Calculated properties

Ca3Cd2As4 [C2/m, monoclinic] by r2SCAN+rVV10 -> volume 23.8 Å³ per atom
YCo3Al2 [P6222] by r2SCAN -> net moment 0.77 μB per atom
Yb2ScTaO6 [R3, rhombohedral] by DD-RSH-CAM with spin-orbit coupling -> calculated band gap 2.81 eV
Bi4Ti3O12 [Cc, monoclinic] by HSE06 -> volume 12.9 Å³ per atom [observed: Bi4Ti3O12 (Fmmm): volume 12.97 Å³/atom (diffraction)]
Ti3TaW2C6 [P63mc, hexagonal] by r2SCAN -> volume 10.3 Å³ per atom
Be8BCl3F16(201) surface [Pmm2, orthorhombic] by r2SCAN -> surface energy 0.21 J/m²
SrNiO3(012) surface [Pnma, orthorhombic], spin-unpolarized by r2SCAN -> surface energy 1.36 J/m²
AgCuAuTaTe4 [P-42m], interstitial H by r2SCAN+rVV10, against HSE06's band edges -> defect's donor level, below the conduction-band bottom 1.10 eV, defect's acceptor level, above the valence-band top 0.32 eV, defect's deepest level, from the nearer band edge 0.32 eV, formation energy of interstitial H⁺ at the valence-band top 1.50 eV